First-principles data

formula, symmetry, case, method, remark, result, experimental value
lanthanum sulfide iodide(001) slab, "P4/nmm, No. 129", -, r²SCAN+D4, -, VBM depth below vacuum 6.38 eV, -
threefold-coordinated F in ZrO2 at Δμ(O) = −1.6 eV, -, -, "VASP (PBEsol, Makov-Payne)", -, vertical trap depth of the first electron 0.000 eV; E_bind 0.000 eV, -
lanthanum dihydride, "P63mc, No. 186", -, r²SCAN+rVV10, -, E_form -0.59 eV atom⁻¹, LaH2 (Fm-3m): formation enthalpy = -49.6 kcal/mol (from dissociation pressures)
Ni4Al3Si5, "R3m, No. 160", -, r2SCAN, -, mass per unit volume 4.69 g/cc; decomposition energy (negative if stable) 7 meV per atom; cohesive energy per atom 4.90 eV atom⁻¹; DOS at the Fermi level 0.24 per eV per atom, -
ThPd2Al3, "P6/mmm, No. 191", -, r²SCAN+rVV10, -, E_form -0.88 eV atom⁻¹, -
KBi2CuS4, "Cmc21, No. 36", -, r2SCAN, -, net spin moment 0.00 μ_B/atom, -
Na2CoIrS4, "C2/m, No. 12", -, HSE06, -, calculated band gap 1.61 eV, -
La3Y, "Pm-3m, No. 221", -, PBE, -, cell volume per atom 35.9 Å3/atom, -
hexagonal potassium lithium sulfate, -, -, r2SCAN, -, calculated band gap 6.11 eV, -
YNbN2Br2, P2/c, -, r²SCAN+rVV10, -, mass per unit volume 4.68 g/cc; cohesive energy per atom 5.58 eV atom⁻¹, -
strained InAs with ε = +1.2%, -, -, "golden rule on k·p from HSE with spin-orbit coupling, exact exchange interpolated by composition", -, second-order radiative rate coefficient B 0.394 10⁻¹⁰ cm³/s, -
CeRuSn, "Pnma, No. 62", -, r2SCAN, the magnetic order is undecided, net spin moment 0.00 μ_B/atom, "CeRuSn (monoclinic CeCoAl-type 3c superstructure, C2/m): saturation moment per atom = 0.2367 μB (single crystal, along c, 1.8 K, vibrating sample magnetometry)"
potassium azide, "Pa-3, No. 205", -, r²SCAN+rVV10, -, net spin moment 0.00 μ_B/atom, -
Pr2FeCoSi6(110) slab, "P4mm, No. 99", no spin, r2SCAN, -, surface formation energy 1.44 J/m², -
H2N-Si(NH)-Si-PH2 dimer structure at ε = +2%, -, -, "VASP (PBE, initial state)", -, ΔEB(Si 2p) of the right atom 0.08 eV, -
HfRh(110) slab, "Pm-3m, No. 221", -, r²SCAN+rVV10, -, E_vac − EF 4.11 eV, -
"GaAs: GaAs with 2 N and 1 O added, and 1 As removed, in charge state +1, structure e61f5b", -, -, r2SCAN, -, E − E_start -0.56 eV, -
elpasolite Rb2NaYF6, -, -, r2SCAN, -, E_form -3.58 eV atom⁻¹, -
SrCu5, "Cmcm, No. 63", -, r2SCAN, -, mass per unit volume 6.93 g/cc; cohesive energy per atom 3.55 eV atom⁻¹; DOS at the Fermi level 0.331 per eV per atom, -
silicon alloyed with 10% germanium and grown at 425 °C with 10^19.45 boron atoms per cubic centimeter, -, -, our DFT code (r²SCAN), "in holes, at the solubility limit", log₁₀(doping limit/cm⁻³) 17.72, -
PrWN3, R3c, -, r2SCAN, -, mass per unit volume 9.52 g/cc; decomposition energy (negative if stable) -61 meV per atom, -
CrB-type zirconium monosilicide, -, -, r²SCAN+rVV10, -, net spin moment 0.00 μ_B/atom, -
Si-face 3C-SiC(111) terminated with 2/3 ML CN and 1/3 ML Sb under +2.5% strain, -, -, VASP (PBE), counted from the hydrogen-terminated face, surface stress change -5.18 N/m, -
"Si: the Si(001) surface with 3 Ge and 1 Si added, structure bf2227", -, -, our DFT code (PBEsol), -, E − E_start -0.34 eV, -
fourfold-coordinated vacancy adjacent to Sc and Al in HfO2 at Δμ(O) = −2 eV, -, -, "VASP (PBEsol, Makov-Payne)", -, adiabatic detrapping energy of the first captured electron 0.595 eV; first-electron relaxation energy 1.16 eV; effective correlation energy U 0.200 eV, -
HfN/AlN/GaN structure under +0% strain with a 13-monolayer AlN barrier and In in channel plane 4, -, -, our DFT code (PBE), planes in order from the GaN, 2DEG sheet density 43.9 10¹²/cm²; barrier height (mean) 1.15 eV; minimum nitride-plane buckling Δz_min 0.57 angstrom; depth of the 2DEG 7.59 angstrom; subband splitting ΔE 0.984 eV, -
ScNi3, "P63/mmc, No. 194", -, r2SCAN, -, cell volume per atom 12.9 Å3/atom, -
"CuI containing 10^16 Li atoms/cm³, grown at 350 °C and anion richness 0.69 (0 = anion-poor, 1 = anion-rich)", -, -, VASP (PBEsol with hybrid band edges), -, log10 of the hole concentration in cm⁻³ 19.05; acceptor binding energy 0.150 eV; log₁₀(solubility/cm⁻³) 21.44; dopant chemical potential relative to saturation -0.672 eV, -
Sb solute in Cu under +1 GPa at T = 250 °C, -, -, PBEsol, positive pressure is hydrostatic tension, relaxation volume of the solute 10.9 Å^3; hopping attempt frequency 3.22 THz, -
LaSbSe, "P4/nmm, No. 129", V_Se^0 center, r²SCAN+rVV10, -, vacancy-induced change in total magnetic moment 0.00 μ_B, -
beta-sodium manganese dioxide, -, V_O^0 center, r²SCAN+U, -, vacancy-induced change in total magnetic moment 0.00 μ_B, -
SiSb, "P63/mmc, No. 194", -, r2SCAN, -, E_form 0.11 eV atom⁻¹, -